| Compound | Space group | Case | Method | Theoretical band gap [eV] | experiment |
|---|---|---|---|---|---|
| Cd2Cl6Zn | C2/m | nanosheet, 2 layers | HSE06@PBE | 5.16 | - |
| O3-NaO2Rh(11-20) slab | - | 9.4 Å film | PBEsol | 0.00 | bulk NaO2Rh (R-3m): band gap 1.8 eV (298 K, UV-vis diffuse reflectance) |
| Mo2W(110) slab | I4/mmm | 4.4 Å film | r²SCAN | 0.00 | - |
| ordered In0.6Al0.4As | Imm2 | - | PBE | 0.16 | - |